When monoclinic BiPb2Te4Tl (space group No. 12) is calculated with r2SCAN+rVV10 (remark: without LO-TO splitting), the highest optical phonon frequency at Γ is 114 cm⁻¹.

When tetragonal GaGeMo (space group No. 107) is calculated with linear response in PBEsol, the λe-ph is 0.49.

When hexagonal LiZnSb (space group P63mc) is calculated with HSE06, the magnetization M is 0.00 Bohr magnetons per atom.

Experiment gives BH4Rb (fcc, Fm-3m) a density of 1.919 g/cm³. When cubic BH4Rb (space group No. 216) is calculated with r2SCAN, the density ρ is 2.00 g/cm3, the E_hull (compound itself excluded from the hull) is -120 meV atom⁻¹ and the cohesive energy (E_coh) is 3.16 eV/atom.

We ran linear response in PBEsol on tetragonal AlLiSi (space group No. 129) and found that its λe-ph is 0.37.

When tetragonal Ba2I2O (space group No. 84) is calculated with r2SCAN, the magnetization M is 0.00 Bohr magnetons per atom.

When Ra5Ba (space group Cmmm) is calculated with PBEsol with the coupling to phonons, the Sommerfeld coefficient is 18.50 mJ/(mol K²).

We ran r2SCAN on monoclinic Nd8O19Se9Ti8 (space group No. 6) and found that its atomic volume is 17.0 Å3/atom.

We ran r2SCAN on Li3RaHg2 (space group P6/mmm) and found that its spectral width of the transparent region above the lowest plasmon frequency is 0.17 eV, its width of the hyperbolic energy window is 0.00 eV, its CIELAB chroma C*ab is 12, its L* is 89, its a* value is -4 and its CIE b* is 12.

We ran G₀W₀@r2SCAN on PdBrCl (space group P21) and found that its smallest direct quasiparticle gap from G0W0 on top of r2SCAN is 2.03 eV and its r2SCAN-based G0W0 direct–fundamental gap difference is 0.34 eV.

When ZrVGe (space group I4/mmm) is calculated with r2SCAN, the density ρ is 6.94 g/cm3, the E_hull (compound itself excluded from the hull) is -87 meV atom⁻¹, the cohesive energy (E_coh) is 5.50 eV/atom and the total DOS at the Fermi energy is 0.34 per eV per atom.

When hexagonal Si2Sr (space group No. 191) is calculated with r2SCAN, the spectral width of the transparent region above the lowest plasmon frequency is 0.00 eV, the width of the hyperbolic energy window is 0.10 eV, the CIELAB chroma C*ab is 35, the L* is 77, the a* value is 5 and the CIE b* is 34.

When double perovskite Ba2CaMoO6 is calculated with r2SCAN+rVV10, the magnetization M is 0.00 Bohr magnetons per atom.

We ran r2SCAN on cubic GaNY3 (space group No. 221) and found that its atomic volume is 21.3 Å3/atom.

In experiments on Bi2O6Sr (P-31m), the optical gap is 1.93 eV (diffuse reflectance). When trigonal Bi2O6Sr (space group No. 162) is calculated with HSE06, the theoretical electronic band gap is 2.77 eV.

Experiment gives Ga2O3 (C2/m) a volume of 10.44 Å³/atom (273 K, diffraction). We ran r2SCAN+rVV10 on orthorhombic Ga2O3 (space group No. 36) and found that its atomic volume is 14.1 Å3/atom.

We ran r2SCAN on monoclinic K4O3Zn (space group No. 12) and found that its ΔEf is -1.29 eV/atom.

We ran HSE06 on tetragonal O6ScTaTi (space group No. 102) and found that its theoretical direct gap Eg^dir is 4.02 eV and its theoretical band gap including spin-orbit coupling is 3.91 eV.

When hexagonal AsMnRu (space group No. 189) is calculated with r2SCAN, the largest atomic magnetic moment is 3.90 μB, the magnitude of the spin polarization at the Fermi level is 50 % and the ferromagnetic stabilization energy relative to the lowest competing magnetic order is 37 meV per magnetic atom.

When Tl3SeCl (space group P3m1) is calculated with r2SCAN+rVV10, the ΔEf is -0.63 eV/atom.

When CaIrAs (space group P213) is calculated with r2SCAN, the ρ(300 K) for 8 nm × 8 nm wire from r2SCAN is 71.7 μΩ-cm.

We ran r2SCAN on NaBi2InO6 (space group P3) and found that its shear modulus μ is 49 GPa and its modulus of elasticity in tension is 126 GPa.

We ran r2SCAN on ZrCl4 (space group Imma) and found that its high-frequency relative permittivity is 3.31.

We ran r2SCAN+rVV10 on orthorhombic C6N6OsZn2 (space group No. 71) (remark: without LO-TO splitting) and found that its highest optical phonon frequency at Γ is 2249 cm⁻¹.